First-principles data

monoclinic InSe in C2/m by DFT (LDA) -> bulk modulus 46 GPa; vs observed: bulk modulus 44 GPa (equation-of-state fit)
zinc blende ZnSe in F-43m by DFT-PBEsol -> polycrystalline shear modulus in the Voigt-Reuss-Hill approximation 29.37 GPa, VRH-averaged elastic modulus E 76.69 GPa, elastic stiffness c11 89.99 GPa, elastic stiffness c12 53.61 GPa, elastic stiffness c44 40.50 GPa; vs observed: shear modulus 28.9 GPa (polycrystal, ultrasonic pulse-echo overlap), Young's modulus 67 GPa (zincblende), C11 85.9 GPa (zinc blende), C12 46.2 GPa, C44 40.6 GPa (298 K)